With r²SCAN, we obtain for the (310) face of Bi₆O₈S (space group C2/m) (remark: perhaps lowered by a distortion) a surface energy σ of 0.07 J m-2.
Calculations on ordered Cd₀.₂₅Zn₀.₇₅Se (space group P4̄3m) (ion: Ag, by: interstitial, directions: 1) with a search for hops corrected in HSE06 (with a learned potential, which alone relaxed some or all structures) yield an Em (Ag_i, lowest-barrier path, HSE06) of 0.28 eV.
Calculations on V_O⁰ in jervisite (NaScSi₂O₆) with r²SCAN yield a change in net spin moment caused by a single vacancy of 0.00 Bohr magnetons.
With r²SCAN, we obtain for YPtGa3 (space group Pnma) a ΔHf of -0.80 eV/atom.
Calculations on TaMo7F48 (space group I4/m) with r²SCAN yield a ΔHf of -2.69 eV/atom.
Calculations on YRh₂ (space group P6₃/mmc) with r²SCAN+rVV10 yield a ΔHf of -0.73 eV/atom. In the lab, YRh2 (Fd-3m) shows a formation enthalpy of -0.6778 eV/atom (powder, direct synthesis calorimetry at 1473 K).
Calculations on the (010) face of SrTh₃As₄ (space group Pmmm) with r²SCAN+rVV10 yield a surface energy σ of 0.91 J m-2.
With HSE06, we obtain for LuYO₃ (space group P3m1) a calculated Eg (direct) of 5.81 eV.
Calculations on NaCl-type BaO with r²SCAN+rVV10 yield a crystallographic density Dx of 6.06 g/cm³ and a cohesive energy of 5.37 eV/atom. As measured, it has a density of 6.09 g/cm³ (halite, calculated from molar volume) and a cohesive energy of 5.04 eV per atom (with the zero-point motion left in, extrapolated to 0 K, from enthalpies of formation and atomisation).
With DD-r²SCANH with spin-orbit coupling, we obtain for YV3O9 (space group C2221) a calculated electronic band gap of 5.00 eV.
Calculations on V_Ni⁰ in Cs₂NiO₂ (space group I4/mmm) (Ni-rich) with r²SCAN+U yield a defect formation energy of 2.18 eV.
Calculations on the (100) surface of L12 LuAl3 (space group Pm-3m) with r²SCAN yield a surface energy σ of 1.41 J m-2.
With LDA, we obtain for SrLaNi₈B₂ (space group P6/mmm) a shear modulus of 80 GPa and a Young's modulus (Y) of 208 GPa.
With r²SCAN, we obtain for the (110) face of Y₂AgCd (space group P4/mmm) a work function Φ of 3.51 eV.
Calculations on double perovskite Ba₂YSbO₆ (space group Fm3̄m) with HSE06 yield a HSE06 minimum same-k energy spacing from the lowest conduction band to the next near the conduction band minimum (up to 5 eV) of 0.42 eV.
With r²SCAN, we obtain for the (100) surface of CaIr2GaGe (space group I4mm) a non-dissociative N₂ adsorption energy with the r2SCAN functional of -0.90 eV.
With the study of a defect (r²SCAN, along one configuration coordinate), we obtain for Mn on In's site in bixbyite In2O3 (space group Ia-3) a defect luminescence FWHM at 300 K of 0.59 eV and a Huang–Rhys parameter S of the defect center of 21.0.
With r²SCAN, we obtain for MnNi₆Al (space group P4/mmm) a total magnetic moment per atom of 0.81 μB/atom. In experiments on MnNi6Al (alloy, Pm-3m), the saturation moment per atom is 0.4662 μB (vibrating sample magnetometer down to 4.2 K).
Calculations on ordered Tl₃Mg₀.₁₂₅Hg₀.₈₇₅Br₅ (space group I4̄m2) with HSEsol yield a bandgap calculated with spin–orbit coupling (SOC) of 2.52 eV, a crystallographic density Dx of 6.94 g/cm³ and an energy relative to the most stable decomposition products of 21 meV per atom.
Calculations on Asᵢ in In₂AlSb₃ (space group I4̄m2) with r²SCAN+rVV10, against HSE06's band edges yield a donor ionization energy of 0.59 eV, an acceptor charge transition level referenced to the VBM of 0.41 eV and a deepest defect transition level, from the nearer of the VBM and CBM of 0.41 eV.
Calculations on Ti7MoCo16Ge8 (space group Fm-3m) with r²SCAN yield a bulk elastic modulus of 202 GPa.
Calculations on Mg3HgSe4 (space group P-43m) with r²SCAN+rVV10 yield a bulk elastic modulus of 51 GPa.
Calculations on CaAgVO4 (space group Pnma) with r²SCAN+U yield a total magnetic moment per atom of 0.00 μB/atom.
Calculations on SrMgAs₂O₇ (space group P2₁/c) with HSE06 yield a cell volume per atom of 14.1 Å³ per atom.
With r²SCAN, we obtain for Sm₂RhAl₄Ge₂ (space group I4/mmm) a ΔHf of -0.85 eV/atom.
Calculations on the (111) face of L12 Ni₃Pt (space group Pm3̄m) with r²SCAN yield a work function Φ of 4.91 eV.
Calculations on MgNiIn (space group Fddd) with PBEsol yield a crystallographic density Dx of 6.46 g/cm³, an energy relative to the most stable decomposition products of -41 meV per atom and a density of states at the Fermi level of 0.27 per eV per atom.
Calculations on Zn_Ga in ordered In₀.₇₅Ga₀.₂₅P (space group P4̄3m) with a hydrogen-like model (on r²SCAN's band mass) (remark: a hydrogen-like estimate) yield an acceptor charge transition level referenced to the VBM of 0.05 eV and a deepest defect transition level, from the nearer of the VBM and CBM of 0.05 eV.
With vdW-DF3-opt2, we obtain for InSbTe3 (space group R3m) a cell volume per atom of 31.7 Å³ per atom.
Calculations on ZrTaSb (space group I4/mmm) with r²SCAN yield a cell volume per atom of 21.1 Å³ per atom.
With r²SCAN, we obtain for Os2Ir (space group Cmcm) a total magnetic moment per atom of 0.00 μB/atom.
Calculations on HgNi₂Se₃ (space group P3̄m1) with r²SCAN+rVV10 yield a total magnetic moment per atom of 0.00 μB/atom.